KBaCeBiO6 (F-43m) by DFT-r2SCAN -> volume 16.0 Å³ per atom
CsAlTiO4 (R3m) by DFT-r2SCAN -> volume 19.8 Å³ per atom
RbLi2YF6 (P4/n) by DFT-PBE -> volume 13.8 Å³ per atom
Li2VO2 (P-3m1) by DFT-HSE06 -> volume 8.7 Å³ per atom
TlCdHfF7 (Cmcm) by DFT-r2SCAN -> volume 16.0 Å³ per atom
ZnTe (P6422) by HSEsol -> volume 25.2 Å³ per atom; vs expt.: ZnTe (F-43m): volume = 28.22 Å³/atom (diffraction)
ordered Cs0.75Na0.25Sn (C2/c) by DFT-PBE -> volume 53.4 Å³ per atom
Na4Cu5O10 (C2/m) by DFT-r2SCAN -> volume 12.0 Å³ per atom
FeCrWO6 (P-42_1m) by PBE+U -> volume 10.9 Å³ per atom
Sr2NbN3 (Cmc21) by DFT-r2SCAN -> volume 18.8 Å³ per atom
CoAsO4 (P3_121) by r2SCAN+U -> volume 14.4 Å³ per atom
KCdF3 (Im-3) by DFT-PBE -> volume 17.2 Å³ per atom; vs expt.: KCdF3 (Pnma): volume = 16.13 Å³/atom (diffraction)
Ti3Sb (Pm-3m) by DFT-r2SCAN -> volume 17.9 Å³ per atom; vs expt.: Ti3Sb (Pm-3n): volume = 17.76 Å³/atom (diffraction)
LaOs2Ge2 (I4/mmm) by r2SCAN+rVV10 -> volume 18.7 Å³ per atom
Li5AgS3 (Imm2) by r2SCANh -> volume 16.1 Å³ per atom
Sc2O3 (Pbcn) by DFT-PBE -> volume 11.5 Å³ per atom; vs expt.: Sc2O3 (Ia-3): volume = 11.80 Å³/atom (diffraction)
Pr5Fe2B6 (R-3m), no spin by DFT-PBE -> volume 16.7 Å³ per atom
Er7Au2 (C2/c) by DFT-r2SCAN -> volume 27.9 Å³ per atom
Pd2HgTe (Fm-3m) by r2SCAN+rVV10 -> volume 18.6 Å³ per atom
ZrIr5Te2 (I4/mmm) by DFT-PBE -> volume 20.7 Å³ per atom
Rh4Bi3Sb (Pm) by DFT-r2SCAN -> volume 20.1 Å³ per atom
Ag3Au2In5Se10 (P1) by r2SCAN+rVV10 -> volume 27.4 Å³ per atom
Mg2TiNb8O16 (P2) by r2SCANh -> volume 11.2 Å³ per atom
cubic WO3 by DFT-PBE -> volume 14.0 Å³ per atom; vs expt.: WO3 (P21/c): volume = 13.22 Å³/atom (diffraction)